Crystal	Space group	System	Theory	Remark	Result	experimental value
Pd₅AuAg₂	P2/m, #10	-	EAM (force field)	-	K_0 158 GPa	-
YSeI	Pmmn, #59	-1% biaxial strain in the (001) plane	optB88-vdW	without LO-TO splitting	highest optical phonon frequency at Γ 208 cm^-1	-
α-LiFeO2-type lithium indium oxide	-	-	MS2	-	theoretical minimum direct band gap 2.819 eV	-
monoclinic tungsten trioxide	P2₁/c, #14	-2% uniaxial strain along [100]	HSE06 hybrid DFT	doubtful: the cell isn't fully relaxed	volume per atom 13.7 Å³/atom	unstrained WO3 (P21/c): volume = 13.24 Å³/atom (diffraction)
Sr₃NF₃	Pm3̄m, #221	-	DFT (PBEsol)	-	average electron effective mass 0.39 m₀	-
PtAu₅	Cmmm, #65	-3.6% biaxial strain in the (100) plane, other dimensions held	r2SCAN meta-GGA	-	density of states within about 0.2 eV of the Fermi energy 0.267 states/eV per atom; E(ε) − E(0) 57.23 meV/atom; mean in-plane normal stress in the tension-positive convention -16.63 GPa	-
Ti₃Cu₄	I4/mmm, #139	-2% biaxial strain in the (001) plane	PBEsol+DMFT	-	theoretical VBM–CBM gap 0.00 eV	-
ordered BeSnP₁.₅As₀.₅	C2, #5	+2.4% biaxial strain in the (001) plane, other dimensions held	HSE06 hybrid DFT	-	theoretical minimum direct band gap 1.668 eV	-
InAl₂PAs₂	Imm2, #44	at 1 GPa	DFT (PBEsol)	-	distance from indium to the furthest atom in its first coordination sphere 2.619 angstrom; relative change in volume ΔV/V_0 -1.363 %	-
LuAP (LuAlO₃)	R3̄c, #167	-	DFT (PBEsol)	-	volume per atom 9.9 Å³/atom	-
IrCu2Al4	Cmmm	-	DFT (PBEsol)	without LO-TO splitting	highest optical phonon frequency at Γ 389 cm^-1	-
V₂Ag₅Au₃	Amm2, #38	-	DFT (PBEsol)	doubtful	Debye temperature Θ_D from the average sound velocity 243.6 K	-
Cu2PtNi	Pmmm	-	DFT (PBEsol)	-	Debye temperature Θ_D from the average sound velocity 325.7 K	-
Ba₂HfPdO₆	Fm3̄m, #225	-	PET-OMat-S+D3(BJ) (machine-learned potential)	-	arithmetic mean of the Voigt and Reuss shear moduli 96.35 GPa; polycrystalline Young's modulus (Hill) 239.8 GPa; C11 305.9 GPa; C12 81.46 GPa; C44 87.01 GPa; ν_VRH 0.244	-
Ga₄NP₂As	I4̄2m, #121	-	r²SCANh	-	volume per atom 18.0 Å³/atom	-
Pb₄CdSnSe₆	P3̄m1, #164	-	DFT (PBEsol)	-	softest optical mode frequency at q = 0 (negative if unstable) 29.45 cm^-1	-
tungsten (W)	-	+1% uniaxial strain along [111], other dimensions held	PET-OMat-S (machine-learned potential)	-	E(ε) − E(0) 2.351 meV/atom; σ (uniaxial, tension positive) 4.562 GPa	-
Ba₃RhO₆	C2/m, #12	-	optPBE-vdW	not the ground state	magnetic moment per atom 0.30 Bohr magnetons per atom	-
β-mercuric iodide	-	at 0.5 GPa	DD-PBE0	-	theoretical minimum direct band gap 3.560 eV	HgI2 (P42/nmc) at ambient pressure: band gap = 2.13 eV
Y₄CNS₂	P2/m, #10	-	HSE06 hybrid DFT	-	theoretical VBM–CBM gap 0.00 eV	-
WMoRh2	Pmm2	-	MACE-MPA-0 (machine-learned potential)	without LO-TO splitting	highest optical phonon frequency at Γ 194 cm^-1	-
BaZnAgGe₂	I4̄m2, #119	-	r2SCAN meta-GGA	-	volume per atom 22.3 Å³/atom	-
SnGeO4	Pmmm	+1.5% uniaxial strain along [100]	r2SCAN meta-GGA	-	E(ε) − E(0) 2.606 meV/atom; σ (uniaxial, tension positive) 5.116 GPa	-
VRuPtPd	Pmmm, #47	-	DFT (PBEsol)	without LO-TO splitting	highest optical phonon frequency at Γ 230 cm^-1	-
ordered In₀.₂₅Ga₀.₇₅P₀.₂₅Sb₀.₇₅	P3m1, #156	on the lattice of InGa3PAs3	r2SCAN meta-GGA	-	mean nearest-neighbor separation 2.448 angstrom; mean Sb-site bond distance (CN = 4) 2.521 angstrom	-
YCd₂SbO₆	R3, #146	-	r2SCAN meta-GGA	-	volume per atom 13.2 Å³/atom	-
Cd3In2GaP3Se3	Cm	-	rMS-RPBEl	-	hole conductivity effective mass (directional harmonic mean) 0.163 m₀; energy of mixing ΔE_mix (reference states: CdInPSe and CdGaPSe, both in space group R3m) -2.138 meV/atom	-
TaRh	P4/mmm	on the lattice of TaPt	DFT-LDA	-	density of states within about 0.2 eV of the Fermi energy 0.824 states/eV per atom; average band velocity magnitude at E_F 6.289 10⁵ m/s	-
mercury(II) molybdate (HgMoO₄)	C2/c, #15	+1.2% biaxial strain in the (100) plane	r2SCAN meta-GGA	-	volume per atom 14.0 Å³/atom	unstrained HgMoO4 (C2/c): volume = 13.58 Å³/atom (diffraction)
Na2TiTeO6	R-3	-	DFT (PBEsol)	-	C13 84.47 GPa; C33 265.0 GPa; C44 57.40 GPa; ν_VRH 0.277; v_L (polycrystal) 7.327 km s⁻¹; v_t (polycrystal) 4.070 km s⁻¹	-
Li₅YO₄	C2/m, #12	-	r2SCAN meta-GGA	-	density ρ 2.810 g/cm^3; mean nearest-neighbor separation 1.968 angstrom; a 4.686 angstrom; cell parameter along the b axis 10.30 angstrom; unit-cell parameter c 4.636 angstrom; cell angle beta (conventional cell) 97.66 deg	-
ordered SiSe₀.₅S₁.₅	C2, #5	-	PBEsol+D3(BJ)	-	ΔH_f -0.67 eV/atom	-